Computed values

With vdW-DF3-opt2, we obtain for CaMg5P4 [No. 164] a volume of 20.4 Å³ per atom.
Calculations on YTaN2 [No. 166] with r2SCAN+SOC yield a volume of 12.1 Å³ per atom.
Calculations on Ta2WV2C5 [No. 156] with r2SCAN yield a volume of 10.4 Å³ per atom.
Calculations on Ca2EuLa3Zn3In3 [No. 44] with HSE12s yield a volume of 29.2 Å³ per atom.
With r2SCAN, we obtain for Mg2Zn3S5 [Imm2] a volume of 20.8 Å³ per atom.
Calculations on Pb3SnTi2O9 [No. 99] with HSE06 yield a volume of 13.9 Å³ per atom.
With PBEsol, we obtain for Ge3C [R-3m] a volume of 17.2 Å³ per atom.
Calculations on MgNbPt2 [P4/mmm] with PET-OMAD-S (machine-learned potential) yield a volume of 15.7 Å³ per atom.
With PET-OMAD-S (machine-learned potential), we obtain for BaScO3 [No. 221] a volume of 14.2 Å³ per atom.
With PBEsol, we obtain for Nb8Al [No. 69] a volume of 17.3 Å³ per atom.
Calculations on PdNi2Ga [P4/mmm] (-0.8% biaxial strain in the (110) plane) with MS-PBEl yield a volume of 12.2 Å³ per atom.
Calculations on Y2SnSe [R-3m] with PET-OMat-S (machine-learned potential) yield a volume of 27.3 Å³ per atom.
With HSE06, we obtain for CaLa2Zn [P4/mmm] a volume of 34.5 Å³ per atom.
Calculations on K2Sb2STe2Se [No. 1] with PBEsol yield a volume of 34.3 Å³ per atom.
With r2SCAN, we obtain for Ge2Sn4Se5Te [No. 156] a volume of 27.3 Å³ per atom.
Calculations on Ti2Pd2Au2InAl [No. 115] with PBEsol yield a volume of 16.2 Å³ per atom.
Calculations on ZnSnPAs [No. 160] with LDA yield a volume of 22.9 Å³ per atom.
With HSE06, we obtain for Mg5S3SeTe [No. 160] a volume of 25.4 Å³ per atom.
With PET-MAD-S 1.6 (machine-learned potential), we obtain for Mg3Hg2Te5 [No. 160] (at 4 GPa) a volume of 31.5 Å³ per atom.
With PBEsol, we obtain for ScTiP2 [R-3m] a volume of 16.4 Å³ per atom.
With LDA, we obtain for InAl2N3 [No. 156] a volume of 11.8 Å³ per atom.
Calculations on YBS3 [C2/m] (+0.75% biaxial strain in the (001) plane) with PBEsol yield a volume of 17.7 Å³ per atom.
Calculations on AcHgO6I [No. 149] (+1.5% biaxial strain in the (0001) plane) with r2SCAN yield a volume of 15.9 Å³ per atom.
With r2SCAN, we obtain for NiSiGe [No. 216] a volume of 14.2 Å³ per atom.
Calculations on LaScGeO5 [C2/c] with PBEsol yield a volume of 13.3 Å³ per atom.
With HSE06, we obtain for CaNi2As2 [No. 164] a volume of 17.9 Å³ per atom.
With AM05, we obtain for YNi2GeP [No. 107] a volume of 14.6 Å³ per atom.
Calculations on Ca4N2ClI [No. 166] (+1.2% biaxial strain in the (11-20) plane) with r2SCAN yield a volume of 21.2 Å³ per atom.
Calculations on YScAu4 [C2/m] with SG4 yield a volume of 19.0 Å³ per atom.
Measurements on CaPtGe (Pnma) at ambient pressure find a volume of 19.59 Å³/atom (diffraction). With r2SCAN, we obtain for CaPtGe [Imm2] (at 4.5 GPa) a volume of 18.9 Å³ per atom.
With HSE06, we obtain for CoRu7 [Fm-3m] a volume of 12.9 Å³ per atom.
Calculations on ScGe2SbSeS4 [No. 8] with HSE12+SOC yield a volume of 24.4 Å³ per atom.